At the SevenNet-0+D3(BJ) (machine-learned potential) level, MoSSe (space group P-6m2, no. 187) (+0.75% biaxial strain in the (0001) plane) shows a lowest q = 0 optical phonon frequency ν_opt (minus sign if imaginary) of 20.22 cm-1. At the AM05 level, zincblende CdSe (space group F-43m, no. 216) shows a VRH Poisson's ratio of 0.353, a longitudinal sound velocity vl (polycrystalline) of 3.555 km/s, an aggregate shear-wave velocity VS of 1.696 km/s and a θD from elastic constants of 185.7 K. Measurements on CdSe (P63mc) find a Poisson's ratio of 0.37, a longitudinal speed of sound of 3.68 km/s (polycrystal, 295 K, ultrasonic pulse-echo), a transverse speed of sound of 1.54 km/s (single crystal, 300 K, piezoelectrically active shear mode) and a Debye temperature of 182 K. According to MACE-MPA-0 (machine-learned potential), Ca2SbTaO6 (space group I4/m, no. 87) has a lowest q = 0 optical phonon frequency ν_opt (minus sign if imaginary) of -183.1 cm-1. At the PBE level, LiNbO3-type MgSiO3 shows a conduction-band effective mass of 0.43 m0. At the PBEsol level, LaPdCu4 (space group R3m, no. 160) (at 3 GPa) shows a length of lattice vector a of 4.935 angstrom, a lattice parameter c of 12.94 angstrom, a calculated density of 9.117 g/cm3, a mean nearest-neighbour distance of 2.597 angstrom, a smallest first-neighbour distance of lanthanum of 2.893 angstrom and a largest La–ligand distance in the first coordination shell of 3.147 angstrom. According to PBEsol+D3(BJ), ordered Na0.5Li0.5CuSe (space group Immm, no. 71) has a calculated band gap Eg of 0.8 eV. According to PBE, CaRuO2S (space group P4/mmm) has a mean density of states in a window of roughly ±0.2 eV centred on EF of 0.557 states/eV per atom. According to MACE-MPA-0 (machine-learned potential), cubic BaSnO3 has a formation enthalpy of -2.3 eV per atom.